Task: estimate the r2SCAN+D3(BJ) result for NaAgTlPO$_{4}$ (space group I$\bar{4}$, tetragonal).
Answer: hole effective mass m$_{h}$* harmonically averaged over directions 2.114 m₀

Task: estimate the AM05 result for BiF$_{3}$ (space group P6$_{3}$/mmc, hexagonal).
Answer: hole effective mass m$_{h}$* harmonically averaged over directions 1.695 m₀ and median energy of optical transitions 7.475 eV

As measured, unstrained Ni2SiO4 (Pnma) has an ordered moment of 2.03 μB (for Ni, 2 K, neutron powder diffraction).
Task: estimate the r²SCAN result for Ni$_{2}$SiO$_{4}$ (space group Fd$\bar{3}$m, cubic) (-1.5% uniaxial strain along [111], other dimensions held).
Answer: hole effective mass m$_{h}$* harmonically averaged over directions 1.355 m₀, largest single-site spin moment (m$_{max}$) 1.661 μB, strain-induced change in total energy 2.676 meV per atom and uniaxial normal stress (compression negative) -5.647 GPa

Q: What does HSE06+D3 give for CIn$_{4}$Cl$_{6}$O (space group R3m, rhombohedral) (remark: doubtful)?
A: The hole effective mass m$_{h}$* harmonically averaged over directions is 0.835 m₀.

Q: What does HSE06 give for V2OH2F2 (space group C2/c) (+1.2% shear strain between [010] and [001]) (remark: doubtful)?
A: The hole effective mass m$_{h}$* harmonically averaged over directions is 4.363 m₀.

Q: What does PBEsol give for NaAg$_{3}$HfTe$_{4}$ (space group P$\bar{4}$3m, cubic) (+0.8% uniaxial strain along [001])?
A: The hole effective mass m$_{h}$* harmonically averaged over directions is 0.459 m₀, the strain-induced change in total energy is 0.151 meV per atom and the uniaxial normal stress (compression negative) is 0.237 GPa.

Task: estimate the rev-vdW-DF2 result for SnHf$_{2}$SSe$_{5}$ (space group Cm, monoclinic) (remark: doubtful: the gap is so narrow that the bands may be inverted).
Answer: hole effective mass m$_{h}$* harmonically averaged over directions 0.443 m₀

Task: estimate the TASK result for Ba$_{3}$Pb$_{5}$O$_{8}$ (space group I4mm, tetragonal).
Answer: hole effective mass m$_{h}$* harmonically averaged over directions 2.108 m₀

Task: estimate the PBEsol result for SnSeO5 (space group C2/c) (at 6 GPa).
Answer: hole effective mass m$_{h}$* harmonically averaged over directions 2.522 m₀ and median energy of optical transitions 8.274 eV

Task: estimate the SCAN+rVV10 result for CaHfNb$_{2}$O$_{8}$ (space group I$\bar{4}$m2, tetragonal).
Answer: hole effective mass m$_{h}$* harmonically averaged over directions 1.592 m₀ and median energy of optical transitions 8.436 eV

Task: estimate the PBEsol result for KSrAs (space group P4/nmm).
Answer: hole effective mass m$_{h}$* harmonically averaged over directions 0.834 m₀, Hill shear modulus 5.19 GPa, modulus of elasticity (Hill average) 14.27 GPa, elastic stiffness c11 36.56 GPa and elastic stiffness c12 1.75 GPa

Task: estimate the PBEsol+D3(BJ) result for Ga$_{2}$Se$_{2}$Te (space group I4$_{1}$md, tetragonal) (-1% biaxial strain in the (100) plane).
Answer: hole effective mass m$_{h}$* harmonically averaged over directions 0.429 m₀

Q: What does r²SCAN give for B$_{5}$P$_{2}$AsSb$_{2}$ (space group R3m, rhombohedral) (remark: doubtful: the gap is so narrow that the bands may be inverted)?
A: The hole effective mass m$_{h}$* harmonically averaged over directions is 0.347 m₀.

Task: estimate the LDA result for C$_{6}$H$_{12}$N$_{2}$S$_{4}$ (space group P$\bar{1}$, triclinic) (at 1 GPa) (remark: doubtful).
Answer: hole effective mass m$_{h}$* harmonically averaged over directions 1.881 m₀

Q: What does MS2 give for CaRhO6Br (space group P312)?
A: The hole effective mass m$_{h}$* harmonically averaged over directions is 1.819 m₀.

Q: What does LDA give for In$_{2}$AlTeSe$_{2}$ (space group Cm, monoclinic) (-1% biaxial strain in the (001) plane)?
A: The hole effective mass m$_{h}$* harmonically averaged over directions is 0.260 m₀.

Q: What does rVV10 give for C$_{26}$H$_{10}$F$_{4}$S$_{4}$ (space group P2$_{1}$/c, monoclinic) (at 1 GPa) (remark: doubtful)?
A: The hole effective mass m$_{h}$* harmonically averaged over directions is 4.167 m₀.

Q: What does MVS give for LaSeBr (space group Pnma, orthorhombic)?
A: The hole effective mass m$_{h}$* harmonically averaged over directions is 0.685 m₀.

Task: estimate the PBEsol result for BaF₁₀P₂Sr (space group Imm2, #44) (remark: doubtful: it relaxed to a cell whose proportions differ from the given one's by over 8%).
Answer: hole effective mass m$_{h}$* harmonically averaged over directions 1.272 m₀

When unstrained Bi2O2Se (I4/mmm) is measured, the hole mass is 2.41 m_e (single crystal, longitudinal, ARPES).
Task: estimate the HLE17 result for Bi$_{2}$O$_{2}$Se (space group I4/mmm, tetragonal) (-2.4% uniaxial strain along [100]).
Answer: hole effective mass m$_{h}$* harmonically averaged over directions 0.549 m₀

Q: What does HSE06+D3 give for FeNb$_{2}$S$_{6}$ (space group Cm, monoclinic) (-0.8% uniaxial strain along [010]) (remark: doubtful: two programs disagree under rVV10)?
A: The hole effective mass m$_{h}$* harmonically averaged over directions is 1.925 m₀.

Task: estimate the SOGGA result for Li$_{2}$CdGeSe$_{3}$Te (space group Cm, monoclinic) (remark: doubtful).
Answer: hole effective mass m$_{h}$* harmonically averaged over directions 0.385 m₀

Q: What does rVV10 give for C$_{5}$H$_{8}$Cl$_{8}$Ta$_{2}$O$_{5}$ (space group P2$_{1}$/c, monoclinic) (remark: doubtful)?
A: The hole effective mass m$_{h}$* harmonically averaged over directions is 8.590 m₀.

Task: estimate the PBEsol result for Cs$_{3}$AuGe$_{4}$ (space group Pmmn, orthorhombic) (+2.4% biaxial strain in the (001) plane, other dimensions held) (remark: doubtful).
Answer: hole effective mass m$_{h}$* harmonically averaged over directions 0.346 m₀